DFT results

Q: What does LDA give for hexagonal MgB2?
A: The calculated energy band gap is 0.0 eV.
Measurements on MgB2 (P6/mmm) find a band gap of 0 eV (a metal, no gap).

Q: What does SCAN+rVV10 give for Hf2ZrSnS7Te (Cm) ((1+1) SL)?
A: The calculated energy band gap is 0.0 eV.

Q: What does r2SCAN give for ordered Cd0.5Hg0.5S (P4/nmm) ((4+4) SL)?
A: The crystallographic density Dx is 7.532 g/cm^3, the mean nearest-neighbour distance is 2.729 angstrom, the cell parameter a is 3.862 angstrom, the c is 22.30 angstrom, the average distance between Cd and its 6 nearest neighbours is 2.733 angstrom and the average distance between Hg and its 6 nearest neighbours is 2.767 angstrom.

Q: What does HSE12 give for a freestanding sheet of PbAt2 (bilayer, parallel stacking, At above subsurface At)?
A: The E_vac − E_VBM is 6.4 eV.

Q: What does PET-OMat-S (machine-learned potential) give for NaRhSe2 (R-3m)?
A: The VRH shear modulus G is 25.67 GPa, the isotropic Young's modulus in the Voigt–Reuss–Hill (VRH) scheme is 66.33 GPa, the C11 is 118.1 GPa, the C12 is 36.05 GPa, the C13 is 34.57 GPa and the C33 is 59.18 GPa.

Q: What does r2SCAN give for Mn2PtNi3 (P4/mmm)?
A: The magnetic moment is 1.6 μB per atom.

Q: What does HSE06 give for CoGe (Pnma) (remark: doubtful: it includes the strain energy of another functional's geometry)?
A: The formation enthalpy is 0.1 eV per atom.

Task: estimate the PBEsol result for TiNbCoNiCu2 (P-3m1) ((2+2) SL).
Answer: formation enthalpy -0.1 eV per atom

Task: estimate the r2SCAN result for ScCu4Sn (F-43m).
Answer: volume per atom 15 Å^3/atom

Q: What does HSE06 give for Ti2Pb (Cmcm)?
A: The D(E) averaged from about 0.4 eV below to about 0.4 eV above EF is 0.793 states/eV per atom.

Task: estimate the LDA+U result for AmOBr (P4/nmm).
Answer: magnetic moment 2.0 μB per atom

Task: estimate the MACE-MPA-0 (machine-learned potential) result for MnFeNi4GaSi (P4mm) ((2+2) SL).
Answer: VRH shear modulus G 68.04 GPa, isotropic Young's modulus in the Voigt–Reuss–Hill (VRH) scheme 179.7 GPa, Poisson's ratio νH in the Hill approximation 0.321, polycrystalline longitudinal elastic wave velocity vl 5.720 km/s, isotropic aggregate VS 2.938 km/s and Debye characteristic temperature from elastic data 431.8 K